LDA predicts that an atomically thin sheet of C (carbon) (bilayer, parallel stacking, C over C) (remark: doubtful) has a work function Φ of 4.48 eV.
PBEsol predicts that cubic lanthanum aluminate has an atomic volume of 10.7 Å3/atom. Measurements on it find a volume of 11.08 Å³/atom (diffraction).
r²SCAN predicts that InGaSeS (space group P21) (2 + 2 superlattice) (remark: doubtful: it includes the strain energy of another functional's geometry) has a heat of formation of -0.62 eV atom⁻¹.
PBE predicts that In2Al2P2BiSb (space group Pc) (2/2 superlattice) has an atomic volume of 27.2 Å3/atom.
HSE06@PBE gives an atomically thin sheet of ordered In0.5Ga0.5Se0.5Te0.5 (bilayer, parallel stacking, Se over Ga) (remark: doubtful) a valence band maximum below the vacuum level of 5.14 eV.
PBE gives ordered Ba0.5Sr0.5CaNCl (space group R3m) (1/1 superlattice) a single-crystal elastic constant C44 of 23.78 GPa, a Poisson's ratio (Voigt–Reuss–Hill average) of 0.265, an aggregate compressional wave velocity VP of 4.797 km/s, a vt (polycrystal) of 2.714 km/s and a Debye temperature from elastic constants of 319.1 K.
HSE06 predicts that an atomically thin sheet of Cd2PCl (2L, θ = 180°, Cd atop Cd) has a computed bandgap energy of 0.27 eV.
optB88-vdW gives PdCoSi2 (space group Pmmn) an atomic volume of 13.3 Å3/atom.